Calculated properties

Compound	Symmetry	System	Functional	Remark	Result	measured
ZrTe2	-	2D sheet, parallel bilayer, Te-on-Zr stacking	PBE+D3(BJ)	-	lattice constant a 3.881 Å; mean distance to the nearest neighbour 2.894 Å; height between the outermost atoms 10.56 Å; spacing of the two layers' centres 6.887 Å	-
ScGaAlBP4	Pm	1 + 1 superlattice	PET-OMAD-S (machine-learned potential)	-	elastic Debye temperature 408.5 K	-
WMoCo6	P-6m2	-	RPBE	-	density of states within about 0.4 eV of the Fermi level 0.898 states/eV per atom; spin polarisation near the Fermi level -3.16 %; largest spin moment on one atom 0.361 μB	-
hexagonal Na3Bi	P6_3/mmc	-	r2SCAN+D3(BJ)	-	theoretical band gap 0.32 eV	Na3Bi (P63/mmc): band gap 0.36 eV (film, 1 layer, 5 K, scanning tunnelling spectroscopy)
Ag5CuSn2	Pmm2	-	PET-MAD-S 1.6 (machine-learned potential)	-	formation energy 0.06 eV/atom	-
NaAgO	Pmmm	1 + 1 superlattice	r2SCAN	-	formation energy -0.86 eV/atom	-
ZnCdSeTe	Pmm2	superlattice with 3/3 periodicity	PBEsol	-	density 5.734 g/cm³; mean distance to the nearest neighbour 2.585 Å; lattice constant a 4.269 Å; lattice constant b 4.285 Å; lattice constant c 18.25 Å; mean distance from Cd to its 4 nearest neighbours 2.699 Å	-
CsLuSeS	P21/m	2 + 2 superlattice	r2SCAN	-	hole mass (harmonic mean over directions) 0.510 m_e	-
CsRbAu2Te2	P2/m	superlattice with 2/2 periodicity	PBEsol	doubtful	hole mass (harmonic mean over directions) 0.606 m_e	-
Cs2IBr	P4/mmm	1 + 1 superlattice	PET-OMat-S (machine-learned potential)	-	shear modulus (Hill average) 5.35 GPa; Young's modulus (Hill average) 13.82 GPa; Poisson's ratio (Hill average) 0.291; longitudinal speed of sound in a polycrystal 2.088 km/s; transverse speed of sound in a polycrystal 1.133 km/s; elastic Debye temperature 104.2 K	-
InGaSe2	-	2D sheet, parallel bilayer, Se-on-Ga stacking	PBE+D3	doubtful	electron affinity 4.36 eV	-
B2PSb	R3m	-	LDA	-	formation energy 0.13 eV/atom	-
MgCdZn2O4	P-4m2	superlattice with 1/1 periodicity	LDA	-	formation energy -1.89 eV/atom	-
InGaN2	Cm	-	rSCAN	-	theoretical band gap 0.84 eV	In0.5Ga0.5N (alloy, wurtzite, P63mc): band gap 1.75 eV (film, 295 K, optical absorption)
TaNbN2	P-6m2	-	LDA	-	lattice constant a 2.913 Å; lattice constant c 5.695 Å; density 11.98 g/cm³; mean distance to the nearest neighbour 2.200 Å; mean distance from Ta to its 6 nearest neighbours 2.197 Å	-
TaNb3C2N2	Pmm2	superlattice with 2/2 periodicity	PBE	-	mean distance from C to its 6 nearest neighbours 2.231 Å	-
PtPdTe2S2	Pm	-	PBEsol	-	theoretical band gap 0.00 eV	-
CdHgAs4	P222_1	superlattice with 2/2 periodicity	PET-OMAD-S (machine-learned potential)	-	formation energy 0.01 eV/atom	-
CdInAlS4	-	2D sheet, 2L, θ = 180°, S atop S	PBE+D3(BJ)	-	theoretical band gap 0.89 eV	-
cubic BaF2	Fm-3m	-	PBEsol	-	volume 19.7 Å³/atom	volume 19.86 Å³/atom (diffraction)
ZrCl	-	2D sheet, parallel bilayer, Cl-on-Zr stacking	PBE+D3(BJ)	doubtful	density of states within about 0.2 eV of the Fermi level 0.243 states/eV per atom	-
WSSe	-	2D sheet	vdW-DF	doubtful	ionization potential 6.00 eV	-
Co	Fm-3m	-	PBE	-	lattice constant a 3.518 Å; density 8.990 g/cm³; mean distance to the nearest neighbour 2.488 Å; mean distance from Co to its 12 nearest neighbours 2.488 Å	a = 3.55 Å (fcc (β), 293 K), density 8.8 g/cm³ (fcc, 298 K)
AlCNi3	Pm-3m	-	PBEsol	-	density of states within about 0.4 eV of the Fermi level 0.456 states/eV per atom	-
CuGaSeS	I2_12_12_1	superlattice with 1/1 periodicity	PBEsol	doubtful: the gap is so narrow that the bands may be inverted	electron effective mass 0.05 m_e	-
ZrSeTe	-	2D sheet, parallel bilayer, Te-on-Se stacking	PBE	doubtful: the smearing may have much effect on the result	ionization potential 5.27 eV	-
Pb3CdTe2Se2	Cm	superlattice with 1/1 periodicity	PBEsol	-	volume 29.2 Å³/atom	-
InGaAl2O6	Cm	1 + 1 superlattice	r2SCAN	doubtful: it includes the strain energy of another functional's geometry	formation energy -2.61 eV/atom	-
Li2Mg2BiAs	P2_1/m	superlattice with 2/2 periodicity	PBEsol	-	volume 19.9 Å³/atom	-
ZrTaSi2	Pmn2_1	-	PBEsol	-	formation energy -0.75 eV/atom	-
RuRhNi2	P3m1	-	PET-OMat-S (machine-learned potential)	-	elastic constant C44 73.22 GPa; highest zone-centre vibration of the computed cell 270.2 cm⁻¹; Poisson's ratio (Hill average) 0.321; longitudinal speed of sound in a polycrystal 5.764 km/s; transverse speed of sound in a polycrystal 2.961 km/s; elastic Debye temperature 424.4 K	-
Sb2SeTe2	-	2D sheet, parallel bilayer, Te-on-Se stacking	PBEsol+D3(BJ)	doubtful	electron affinity 4.81 eV	-